Computed values

We ran r2SCAN meta-GGA on Cd5Hg2S7 in R3m (remark: doubtful: it includes the strain energy of another functional's geometry) and found that its E<sub>form</sub> is -0.62 eV per atom.

When La<sub>2</sub>ScAlO<sub>6</sub> in I4/m ((100) in-plane biaxial strain of +1.5%) is calculated with DFT (PBE), the computed bandgap energy is 3.29 eV.

We ran HSE06+D3(BJ) on AgAu<sub>3</sub>O<sub>2</sub> in R-3m and found that its computed bandgap energy is 1.81 eV.

We ran DFT (PBE) on CoNi<sub>3</sub>Si<sub>8</sub> in Cmmm ((001) in-plane biaxial strain of +1%) and found that its maximum distance from Co to its first-shell neighbors is 2.327 Å and its ε<sub>zz</sub> (z normal to the (001) plane) is -0.681 %.

When Fe2Pb in P63/mmc is calculated with BLYP, the density of states within about 0.2 eV of the Fermi energy is 0.994 states/eV per atom, the spin polarisation of the electronic states near the Fermi level is -60.79 % and the maximum spin magnetic moment on a single atom is 2.570 μB.

We ran SevenNet-0 (machine-learned potential) on SnGe3SSe3 in R3m (remark: doubtful: it relaxed to a cell whose proportions differ from the given one's by over 8%) and found that its E<sub>form</sub> is -0.27 eV per atom.

When AgAu<sub>2</sub> in Immm is calculated with EAM (force field), the softest optical mode frequency at q = 0 (negative if unstable) is 68.94 cm-1.

When TaPtSe<sub>4</sub> in P2/m is calculated with optB88-vdW (remark: doubtful: it includes the strain energy of another functional's geometry), the E<sub>form</sub> is -0.47 eV per atom.

We ran rSCAN on InAl<sub>5</sub>P<sub>6</sub> in Cm (cell parameters taken from GaAl<sub>5</sub>P<sub>6</sub>) and found that its computed E<sub>g</sub>^dir is 2.265 eV.

In experiments on unstrained Cd2B2O5 (P-1), the volume is 11.68 Å³/atom (293 K, diffraction). We ran PET-OMAD-S (machine-learned potential) on Cd2B2O5 in P-1 (+1.5% biaxial strain in the (010) plane) and found that its cell volume per atom is 11.8 Å³/atom.

We ran DFT (PBEsol) on ZrNbCN in R3m (cell parameters taken from TiNbCN) and found that its mean nearest-neighbour (NN) spacing is 2.151 Å and its average Zr-site bond length (6 nearest neighbors) is 2.194 Å.

We ran MACE-MPA-0 (machine-learned potential) on Co<sub>2</sub>MoVP<sub>4</sub> in P-6m2 and found that its elastic modulus C<sub>44</sub> is 145.3 GPa.

When NdFeO<sub>3</sub> in Pm-3m (under 5 GPa pressure) is calculated with DFT (PBEsol) (remark: not the ground state), the total magnetic moment per atom is 1.18 μB/atom.

When ZrWGe<sub>2</sub>Si<sub>2</sub> in C2 is calculated with r2SCAN meta-GGA, the density of states within about 0.2 eV of the Fermi energy is 0.202 states/eV per atom.

When Pb<sub>3</sub>Ti<sub>2</sub>SiO<sub>9</sub> in P4/mmm (under 5 GPa pressure) is calculated with DFT (PBEsol), the cell volume per atom is 11.2 Å³/atom.

When K<sub>2</sub>SnF<sub>6</sub> in P-3m1 is calculated with HSE06@PBE, the computed bandgap energy is 7.41 eV.